As measured, WIr (Pmma) has a volume of 14.78 Å³/atom (diffraction). DFT-r2SCAN predicts that B19 WIr has a volume of 15.0 Å³/atom.

Measurements on AlN (P63mc) find a volume of 10.43 Å³/atom (diffraction). r²SCAN+D3(BJ) predicts that AlN has a volume of 10.3 Å³/atom.

PBE+D3(BJ) gives ZrSnS2Se2 (space group #10) a volume of 23.6 Å³/atom.

DFT-PBEsol gives YGe3 (space group #63) a volume of 20.0 Å³/atom.